DFT results

GeBi2Te4, sheet by PW91 => theoretical bandgap energy 1.04 eV
cubic PtGa2 [Fm-3m], same cell size and shape as PtSn2 by DFT-PBE => theoretical bandgap energy 0.00 eV [measured: unstrained PtGa2 (CaF2 type, Fm-3m): band gap 0 eV (a metal, no gap)]
B1 zinc monoxide, ε_biax = +3% in the (001) plane by GW (G₀W₀@PBE) => theoretical bandgap energy 1.70 eV [measured: unstrained ZnO (phase not stated): band gap 3.37 eV (direct, bulk, approximate)]
TaRhS4, two-dimensional crystal by rSCAN => theoretical bandgap energy 0.61 eV
rock salt strontium monoxide, +2% axial strain along [001] at fixed cross-section by GW (G₀W₀@PBE) => theoretical bandgap energy 4.90 eV [measured: unstrained SrO (Fm-3m): band gap 5.77 eV]
Cs4InVP4 [I222], +4.5% shear strain between [010] and [100] by r2SCAN0 (remark: doubtful: the step to a band edge, which was taken from another method's bands, may not hold here) => theoretical bandgap energy 2.21 eV
cubic Li2CuBi [Fm-3m], at 8 GPa by WC => theoretical bandgap energy 0.00 eV
hexagonal tricesium arsenide (Cs3As) [P63/mmc] by DFT (r2SCAN) => theoretical bandgap energy 0.00 eV
PdAgCuSb [P3m1] by DFT (LDA) => theoretical bandgap energy 0.00 eV
rhombohedral Mg3ZnSn2O8 [R-3m] by PBE0@PBE => theoretical bandgap energy 3.87 eV
monoclinic GaAlSb2 [C2/m], ε_biax = +1% in the (001) plane by DFT (r2SCAN) => theoretical bandgap energy 0.00 eV
TaNbVN3 [P3m1], at 4 GPa by DFT-PBEsol => theoretical bandgap energy 0.00 eV
BaSrHfTiO6 [Pmmm], -2% uniaxial strain along [001] by PBE0+D3(BJ) => theoretical bandgap energy 4.65 eV
LaLuO3 [P3m1], +2.4% biaxial strain in the (0001) plane, other dimensions held by HSE06@PBE => theoretical bandgap energy 5.69 eV [measured: LaLuO3 (Pnma): optical gap 5.6 eV (at an unstated temperature, on a single crystal)]
tetragonal LiH2N [P-421m] by PBE+D3(BJ) => theoretical bandgap energy 3.96 eV
TlLuTe2 [R-3m], on the lattice of TlSbTe2 by DFT-PBEsol => theoretical bandgap energy 0.20 eV
tetragonal SrPbTi2S6 [P4/mmm] by AM05 => theoretical bandgap energy 0.00 eV
hexagonal MgGdGa [P-62m] by DFT-PBEsol => theoretical bandgap energy 0.00 eV
GaBPSb [P3m1] by DFT-PBEsol => theoretical bandgap energy 0.57 eV
hexagonal BeAl [P-6m2] by DFT (LDA) => theoretical bandgap energy 0.00 eV
trigonal Pb3Ge13 [P3m1], at 4 GPa by optB86b-vdW => theoretical bandgap energy 0.00 eV
tetragonal TeSe2 [P43212], ε_biax = +1% in the (110) plane by AM05 => theoretical bandgap energy 0.54 eV
orthorhombic iron diselenide by GW (G₀W₀@PBE) (remark: doubtful) => theoretical bandgap energy 0.57 eV [measured: band gap 0.9 eV]
LiLaSb2O7 [I-4m2] by hybrid DFT (HSE06) => theoretical bandgap energy 1.65 eV
tetragonal Ba2TiMnSb4 [I-4m2] by DFT-PBEsol (remark: doubtful) => theoretical bandgap energy 0.00 eV
antiperovskite Sc3TlC by hybrid DFT (HSE06) => theoretical bandgap energy 0.00 eV
hexagonal ScCd2InO5 [P63/mmc] by PBE0 => theoretical bandgap energy 3.04 eV
monoclinic HfSnS4 [P2/m], ε_biax = -1.5% in the (100) plane by hybrid DFT (HSE06) => theoretical bandgap energy 0.67 eV
monoclinic MgZnAl4O8 [Cm], ε_biax = -1.5% in the (001) plane by DFT (r2SCAN) => theoretical bandgap energy 4.15 eV
beta-quartz silicon(IV) oxide by DFT (r2SCAN) => theoretical bandgap energy 6.28 eV [measured: SiO2 (P3221): optical gap 8.5 eV (the onset of absorption, not the exciton's peak, at 80 K, by optical absorption, on a single crystal)]
iron dibromide (FeBr2), two-dimensional crystal, in-plane εxx = εyy = +4% by hybrid DFT (HSE06) (remark: doubtful: the run may have ended in a false, metastable or unconverged electronic or spin state) => theoretical bandgap energy 0.00 eV
ZrSn2S6, two-dimensional crystal by DFT (LDA) => theoretical bandgap energy 0.81 eV